[DFT-PBEsol] barium titanium oxide (Pm, monoclinic), neutral point defect Li_i, 30-atom cell, μ_i = μ_i(pure element): defect formation enthalpy ΔH_f = 0.6 eV
[LAK] tellurium (Pm-3m, cubic): atomic volume = 34 Å³ per atom [experiment: Te (P3121): volume = 33.99 Å³/atom (diffraction)]
[MACE-MPA-0 (machine-learned potential)] HgCdSTe (Pmm2, orthorhombic): bulk modulus = 39 GPa
[DFT (LDA)] ZnMnSe2(11-20) slab (P3m1, trigonal), d_slab = 6.1 Å: theoretical band gap E_g = 0.4 eV
[DFT-PBE] SnSi5C6 (P3m1, trigonal), point defect Al_Si (site 1 of 5), 1-in-15 replacement (remark: doubtful): total spin magnetic moment of the cell = 0.072 Bohr magnetons, largest atomic spin magnetic moment = 0.008 Bohr magnetons
[PBEsol+D3(BJ)] GaInP2(100) slab (Pmn2_1, orthorhombic), d_slab = 8.1 Å: theoretical band gap E_g = 1.7 eV [experiment: bulk In0.5Ga0.5P (alloy): band gap = 1.99 eV (13 K, direct)]
[DFT-PBEsol] HgCdSSe(11-20) slab (R3m, rhombohedral), d_slab = 8.5 Å: ionization potential (IP) = 5.6 eV
[WC] zinc-blende GaSb (F-43m), (110) surface, 8.6 Å film: ionization potential (IP) = 4.5 eV [experiment: ionisation energy = 4.91 eV ((110) face)]
[SCAN] Ni2Pd3VSi2Ge (Pm, monoclinic) (remark: doubtful: it includes the strain energy of another functional's geometry): E_f = -0.5 eV/atom
[DFT (LDA)] AuSb2 (Pa-3), Bi substituting for Sb, 12.5% Bi: density of states N(E) averaged over approximately E_F ± 0.4 eV = 0.433 states/eV per atom
[rigid-ion Morse (force field)] zirconium oxide(101) slab (P4_2/nmc, tetragonal), d_slab = 11.8 Å (remark: doubtful): surface formation energy = 1.6 J/m2 [experiment: ZrO2 (tetragonal, P42/nmc): mean surface energy = 0.9 J/m² (nanostructure, surface enthalpy, nanocrystalline samples, area from XRD crystallite size, oxide melt solution calorimetry)]
[PBE+D4] Ga2AsCl (Pmn2_1, orthorhombic) (remark: doubtful: the cell's symmetry or starting geometry may have kept it from a lower structure): atomic volume = 21 Å³ per atom